Computed values

With mBEEF, we obtain for TiSnTe4 (space group Cmc2_1, No. 36) a computed VBM–CBM gap of 0.19 eV.
With MACE-MPA-0 (machine-learned potential), we obtain for V2Ru (space group P-3m1, No. 164) (remark: without LO-TO splitting) a highest Γ-point phonon frequency of 260 1/cm.
With MACE-MPA-0 (machine-learned potential), we obtain for In6Al2O (space group Fm-3m) a C11 of 31.93 GPa, a C12 of 31.76 GPa and a C44 of 0.30 GPa.
Calculations on NbAs (space group I41md) (+2.25% shear strain between [100] and [001]) with LDA yield a computed VBM–CBM gap of 0.00 eV. As measured, unstrained NbAs (I41md) has a band gap of 0 eV (a metal, no gap).
With HSEsol, we obtain for GeC (space group P63/mmc) (-1.2% uniaxial strain along [0001]) a computed direct band gap of 1.054 eV.
With SOGGA, we obtain for Ru7Ni3 (space group P-6m2, No. 187) a density of states within about 0.2 eV of the Fermi energy of 1.076 states/eV per atom.
With PBEsol, we obtain for Nb2Fe3 (space group I4/mmm) a computed VBM–CBM gap of 0.00 eV.
Calculations on Ti2NbNi3Cu3Al3 (space group Imm2, No. 44) (external pressure of 15 GPa) with r2SCAN yield a density of states within about 0.4 eV of the Fermi energy of 0.319 states/eV per atom.
With OFR2, we obtain for RhIrAl (space group Fmmm) (remark: doubtful: it includes the strain energy of another functional's geometry) a formation enthalpy of -0.30 eV per atom.
Calculations on TiMo (space group C2/m) with vdW-DF yield a formation enthalpy of -0.13 eV per atom.
With optB88-vdW, we obtain for CsRbMgFeH6 (space group P3m1, No. 156) a computed direct band gap of 1.509 eV.
With HSE06, we obtain for RbK2P (space group P4/mmm, No. 123) (P4/mmm chemical order, 67% hetero-pairs) (remark: doubtful: it includes the strain energy of another functional's geometry) a formation enthalpy of 0.06 eV per atom.